* CdZnO2 [Cmmm], neutral O vacancy (next to 2 Zn), 32-atom cell: DFT (r2SCAN) calculated widest DOS gap near the Fermi level EF 1.422 eV, calculated E_LUMO − E_HOMO 1.422 eV
* Cd2Zn2SSe3 [R3m], arsenic substituting for selenium (next to 4 Zn), 1 in 12: hybrid DFT (HSE06) calculated widest DOS gap near the Fermi level EF 1.461 eV, calculated E_LUMO − E_HOMO 0.000 eV
* Zn2HfO4 [Imma], neutral zinc vacancy (4-fold site), 28-atom cell: DFT-PBEsol (remark: doubtful: the moment doesn't fit the electron count, so bands are partly filled on this k-mesh) calculated widest DOS gap near the Fermi level EF 2.562 eV, calculated E_LUMO − E_HOMO 0.000 eV
* Ca4LaB3O10 [Cm], sulfur substituting for oxygen (site 2 of 6), 3.33% S: PBE0+SOC calculated widest DOS gap near the Fermi level EF 6.484 eV, calculated E_LUMO − E_HOMO 6.484 eV
* GeSi5C5Sn [P2], Al substituting for Si (next to 4 C), 1 in 10: hybrid DFT (HSE06) calculated widest DOS gap near the Fermi level EF 0.449 eV, calculated E_LUMO − E_HOMO 0.000 eV
* gallium antimonide: hybrid DFT (HSE06) calculated widest DOS gap near the Fermi level EF 0.762 eV, calculated E_LUMO − E_HOMO 0.762 eV [lab value: band gap = 0.75 eV (zincblende, 300 K, direct)]
* sodium trithiophosphate [Cmc21], neutral hydrogen interstitial defect, 32-atom cell: GW (G0W0@r²SCAN) (remark: doubtful) calculated widest DOS gap near the Fermi level EF 2.284 eV
* Zn7S6Se [Imm2], neutral selenium on the sulfur site (site 2 of 3), 28-atom cell: B3PW91 calculated widest DOS gap near the Fermi level EF 3.349 eV, calculated E_LUMO − E_HOMO 3.349 eV
* HfSn2SiO8 [Immm], neutral oxygen vacancy (next to 1 Si and 2 Sn), 24-atom cell: r²SCAN+D3(BJ)-ATM calculated widest DOS gap near the Fermi level EF 1.768 eV, calculated E_LUMO − E_HOMO 1.768 eV
* Cd8STe7 [Amm2]: DFT (r2SCAN) calculated widest DOS gap near the Fermi level EF 1.004 eV, calculated E_LUMO − E_HOMO 1.004 eV
* RbK2H2F [I4/mmm]: hybrid DFT (HSE06) calculated widest DOS gap near the Fermi level EF 4.892 eV, calculated E_LUMO − E_HOMO 4.892 eV
* K2CdSnS4 [C2], neutral sulfur vacancy (site 1 of 2), 32-atom cell: r²SCAN50 calculated widest DOS gap near the Fermi level EF 5.105 eV, calculated E_LUMO − E_HOMO 5.105 eV [lab value: undoped K2CdSnS4 (monoclinic): band gap = 2.2 eV]
* h-yttrium indium oxide, platinum substituting for indium, 1 in 6: hybrid DFT (HSE06) calculated widest DOS gap near the Fermi level EF 1.948 eV, calculated E_LUMO − E_HOMO 1.948 eV, total spin moment ms of the cell 1 μB, largest single-site spin moment (m_max) 0.476 μB [lab value: undoped YInO3 (P63cm): band gap = 3.8 eV (powder, diffuse reflectance edge)]
* K2TaNbO6 [Cm], molybdenum substituting for tantalum, 1 in 4: DFT (r2SCAN) (remark: doubtful: the moment doesn't fit the electron count, so bands are partly filled on this k-mesh) calculated widest DOS gap near the Fermi level EF 1.845 eV, calculated E_LUMO − E_HOMO 0.000 eV [lab value: undoped KTa0.5Nb0.5O3 (alloy): band gap = 3.6 eV]
* K3TaNb2O9 [Pm]: hybrid DFT (HSE06) calculated widest DOS gap near the Fermi level EF 3.361 eV, calculated E_LUMO − E_HOMO 3.361 eV
* cubic perovskite potassium tantalate: RS-DDH calculated widest DOS gap near the Fermi level EF 3.694 eV, calculated E_LUMO − E_HOMO 3.694 eV [lab value: band gap = 3.6 eV (powder, diffuse reflectance absorption spectroscopy)]
* cubic calcium metasilicate perovskite, iridium substituting for silicon, 1 in 7: r²SCAN+rVV10 calculated widest DOS gap near the Fermi level EF 2.716 eV, calculated E_LUMO − E_HOMO 0.211 eV
* SnZrCl6 [R-3], neutral Sn-on-Zr antisite, 32-atom cell: hybrid DFT (HSE06) calculated widest DOS gap near the Fermi level EF 2.433 eV, calculated E_LUMO − E_HOMO 2.433 eV
* Mg3CdZn2S6 [R3m], oxygen substituting for sulfur (site 5 of 6), 1 in 18: hybrid DFT (HSE06) calculated widest DOS gap near the Fermi level EF 3.024 eV, calculated E_LUMO − E_HOMO 3.024 eV
* Zn7Se2Te5 [Cm], chlorine substituting for tellurium (site 5 of 5), 1 in 15: AK13 calculated widest DOS gap near the Fermi level EF 1.620 eV, calculated E_LUMO − E_HOMO 0.000 eV
* Cd2Zn3S2Te3 [Cm], indium substituting for cadmium (next to 4 Te), 1 in 6: hybrid DFT (HSE06) calculated widest DOS gap near the Fermi level EF 0.866 eV, calculated E_LUMO − E_HOMO 0.000 eV
* BaGa4O7 [C2/c]: DFT (r2SCAN) calculated widest DOS gap near the Fermi level EF 3.088 eV, calculated E_LUMO − E_HOMO 3.088 eV
* GaPO2S2 [P1], iodine substituting for sulfur (site 1 of 2), 1 in 12: DFT (r2SCAN) calculated widest DOS gap near the Fermi level EF 1.516 eV, calculated E_LUMO − E_HOMO 0.854 eV
* CdZn5O6 [Cm], neutral zinc vacancy (site 2 of 5), 24-atom cell: DFT (r2SCAN) calculated widest DOS gap near the Fermi level EF 0.963 eV, calculated E_LUMO − E_HOMO 0.000 eV